Computed values

W2IrCo (P4/mmm) by HSE06 => θ$_{D}$^el 437.9 K
vanadium ruthenium silicide VRu$_{2}$Si (Fm-3m, No. 225), P = 2.5 GPa by HSE06 (remark: not the ground state) => average volume per atom 12.6 Å3/atom
CsK2Cu3As2 (R-3m) by PET-OMat-S (machine-learned potential) => incompressibility 23 GPa
TiSi2-type RuAl$_{2}$ by PET-OMAD-S (machine-learned potential) => θ$_{D}$^el 541.5 K [measured: Debye temperature = 520 K (orthorhombic TiSi2 type, ceramic, from elastic constants, ultrasonic pulse echo)]